First-principles data

Crystal & Space group & Theory & Remark & Result & expt. \\
\hline
CsKTcO4 & #11 & DFT-r2SCAN & - & Tc local moment 0.41 μB & - \\
C8H2CrN2O5 & #15 & r2SCAN+rVV10 & - & formation energy -0.30 eV per atom & - \\
La3Pd2Ga2 & Pbcm & DFT-r2SCAN & - & resistivity–mean free path product along the worst axis 47.4 ×10⁻¹⁶ Ω m² & - \\
K3NbSe4 & #62 & r2SCAN+rVV10 & - & niobium electric field gradient (Vzz) -1.29 ×10²¹ V/m²; ηQ(Nb) 0.82; magnitude of e²qQ/h at the Nb site 9.96 MHz; highest-frequency Nb NQR line 1.57 MHz & - \\
C7H13ClOPdS & #2 & r2SCAN+rVV10 & - & atomic volume 9.3 A^3/atom & volume = 9.89 Å³/atom (173 K, diffraction) \\
C13H9ClO4 & P21 & r2SCAN+rVV10 & - & electron effective mass m* 2.80 mₑ & - \\
MgHfPt2 & Fm-3m & DFT-r2SCAN & metallic, and in good metals electrons carry most of the heat & ratio of bulk modulus to shear modulus 3.70; longitudinal wave velocity 4.01 km/s; sound velocity vT (shear mode) 1.79 km/s; average sound velocity 2.01 km/s; Debye temperature 233 K; theoretical minimum κL 0.64 W/m·K & - \\
La4CuAl3 & #123 & DFT-r2SCAN & - & La 5d projected DOS at the Fermi level (states/eV per La atom) 0.72; La 4f projected DOS at the Fermi level (states/eV per La atom) 0.088; Cu 3d projected DOS at the Fermi level (states/eV per Cu atom) 0.13; Al 3p projected DOS at the Fermi level (states/eV per Al atom) 0.34 & - \\
Y4Rh7Ge6 & #229 & DFT-r2SCAN & - & small-sphere absorption in water over the 400–700 nm range 13 μm²/μm³; small-sphere absorption in water over the 700–1350 nm range 4.2 μm²/μm³ & - \\
SrYAgSe3 & P21/m & r2SCAN with spin–orbit coupling & - & valence-band spin splitting Δv 0.00 meV; spin-splitting coefficient αVB 0.00 eV Å; conduction-band spin splitting Δc 0.00 meV; spin-splitting coefficient α for conduction electrons 0.00 eV Å & - \\
ZrBeSi & #194 & DFT-r2SCAN & - & R(450 nm) 48 %; R(550 nm) 51 %; R(633 nm) 52 %; R(650 nm) 52 % & - \\
CaMg2Ag4Zn & #166 & DFT-r2SCAN & - & magnitude of e²qQ/h at the Mg site 5.21 MHz; highest-frequency Mg NQR line 1.56 MHz; zinc electric field gradient (Vzz) 0.15 ×10²¹ V/m²; ηQ(Zn) 0.00; magnitude of e²qQ/h at the Zn site 0.453 MHz; highest-frequency Zn NQR line 0.136 MHz & - \\